Formula  Space group  Case  measured  Method  Remark  Result
chalcopyrite AISe  -  +2% biaxial strain in the (001) plane, other dimensions held  -  LDA  -  strain energy 8.002 meV atom⁻¹; mean in-plane stress (negative in compression) 2.295 GPa
K₂BaSnO₄  #12  +3.6% biaxial strain in the (100) plane  -  PBEsol  -  longest Sn–neighbour distance in the first coordination sphere 2.275 Å; lattice strain Δd/d0 of the (100) planes -1.520 %
PdBi2  Pnnm  -  -  revPBE  -  DOS within ~0.4 eV of EF 0.494 states/eV per atom
iron dibromide  -  2D form  -  LDA  -  E_vac − EF 5.07 eV
Sb2SeTe2  -  sheet, +3% uniaxial strain along a shortest lattice vector  -  HSE06@PBE  -  conduction band minimum below the vacuum level 4.46 eV
indium mononitride  #216  -  -  PBEsol  -  energy difference ΔE with respect to the wurtzite phase 10.74 meV atom⁻¹
ordered Zn₀.₅Cd₀.₅In₂Se₄  #5  -1% uniaxial strain along [001]  -  PBEsol  -  conduction-band effective mass 0.10 m_e
gallium(III) phosphate  #82  -  GaPO4 (P3121): band gap = 7.1 eV  BLYP  -  theoretical smallest direct gap 4.692 eV
ordered Ge₀.₅Si₀.₅O₂  #150  -  -  r2SCAN  -  theoretical smallest direct gap 4.625 eV
Gd₂SeO  #166  -  -  SevenNet-l3i5 (machine-learned potential)  -  frequency of the lowest Γ-point optical mode (negative values denote imaginary frequencies) 104.6 cm⁻¹
rhombohedral ferric fluoride  #167  +3.38% shear strain between [11-20] and [1-100]  -  PBEsol  doubtful  directional harmonic mean hole mass ⟨1/mh*⟩⁻¹ 1.339 m_e
Ni3Ru  R-3m  -  -  PBEsol  -  DOS within ~0.2 eV of EF 1.726 states/eV per atom; mean Fermi velocity ⟨vF⟩ 2.318 10⁵ m/s; spin polarization near EF -34.22 %; largest atomic spin magnetic moment 0.515 μB